formula  space group  theory  average volume per atom [Å3/atom]  measured
Sb2TeS2  R3m, no. 160  vdW-DF-cx  26.2  -
Sc3PbS  Pnma  r²SCAN  22.0  -
beta-MoB  Cmcm  optB86b-vdW  10.3  MoB (I41/amd): volume 10.23 Å³/atom (diffraction)
Zr6BN4  C2/m, no. 12  r²SCAN  13.7  -
Fe2VAl  Fm-3m, no. 225  r²SCAN  11.3  -
La4Bi2Te  I4/mmm, no. 139  GGA-PBEsol  33.5  -
K2ZnSe2  Ibam, no. 72  r2SCAN+rVV10  28.7  -
cubic lutetium pyrogermanate  -  r2SCAN+U  10.7  Lu2Ge2O7 (P41212): volume 12.57 Å³/atom (diffraction)
BaCo2P2  I4/mmm, no. 139  r2SCAN+rVV10  17.6  -
MoZn6  C2/m, no. 12  r²SCAN  14.3  -
MnFe4Ga  P-1, no. 2  r²SCAN  12.5  -
Al4AsP3  P-43m  HSE  21.1  -
Pt2RhGe  Fmmm  r²SCAN  14.8  -
monoclinic lithium metatitanate  -  r²SCAN  8.8  volume 8.86 Å³/atom (diffraction)
Bi4Te3Se3  R3m, no. 160  HSE06+D3  29.7  -
Li4MgAu  P6/mmm  r²SCAN  16.8  -